First-principles data

Calculations on the (112̄0) surface plane of LiLuTe₂ (P3̄m1) (6.3 Å thick film) with PBEsol yield an electron affinity of 3.82 eV. Calculations on NiAs-type magnesium telluride (P6₃/mmc) with HSE06 yield a volume of 26.1 Å³ per atom. Experimentally, MgTe (P63mc) has a volume of 32.42 Å³/atom (diffraction). With PET-OMat-S (machine-learned potential), we obtain for SnGe₂Si₂ (P1) a formation energy of 0.08 eV per atom. With HISS, we obtain for the (001) surface plane of Ti₂Se (C2/m) (9.1 Å thick film) a work function of 3.38 eV. Calculations on B substituting for As in Cu3AsS4 (P-43m) (1 in 4) with PBEsol yield a density of states within about 0.4 eV of the Fermi level of 0.480 states/eV per atom. With PBEsol, we obtain for Mg₂ZrSc₅Ru₄ (I4/mmm) a formation energy of -0.46 eV per atom. With PBEsol, we obtain for InGa₂P₂Sb (Cm) a formation energy of -0.22 eV per atom. With r2SCAN, we obtain for MgPb2SSe2 (P3m1) a lattice constant a of 4.126 Å and a lattice constant c of 10.37 Å. With BEEF-vdW, we obtain for Ta₄GaC₃ (P6₃/mmc) (remark: doubtful: it includes the strain energy of another functional's geometry) a formation energy of -0.60 eV per atom. Calculations on a Ge-for-As substitution in BaCaAs₂ (P6̄m2) (substitution level 1/16) with MACE-MPA-0 (machine-learned potential) yield a substitution energy of 1.18 eV. With TASK, we obtain for the (110) surface plane of MgCuP (F4̄3m) (10.2 Å thick film) an electron affinity of 2.19 eV. Calculations on a Bi-for-Si substitution in Ba₂CuSi₂O₇ (P4̄2₁m) (substitution level 1/8) with r2SCAN yield a lattice constant a of 8.377 Å, a lattice constant c of 5.364 Å, a mean distance from the doped site to its 4 nearest neighbours of 2.097 Å and a change in volume per atom of 2.712 %. Calculations on a Fe-for-Ir substitution (next to 10 Ir and 2 Mn) in MnIr₈ (I4/mmm) (substitution level 1/24) with PET-OMat-S (machine-learned potential) yield a substitution energy of 0.03 eV. Calculations on Cd₂BiSbAs₂O₁₀ (P1) with LAK (remark: doubtful: it includes the strain energy of another functional's geometry) yield a formation energy of -1.56 eV per atom. With PBEsol+SOC, we obtain for an Y-for-vanadium substitution in LuVO₄ (lutetium orthovanadate) (C2/c) (substitution level 1/4) a net spin moment of the cell of 1.996 μB, a largest spin moment on one atom of 0.479 μB and a largest orbital moment on one atom, in size of 0.009 μB. Calculations on Fe₅Co₂Ni (I4/mmm) with PBEsol+DMFT yield a largest lasting moment of a d shell in the paramagnet of 2.347 μB and a largest instantaneous moment of a d shell of 2.642 μB.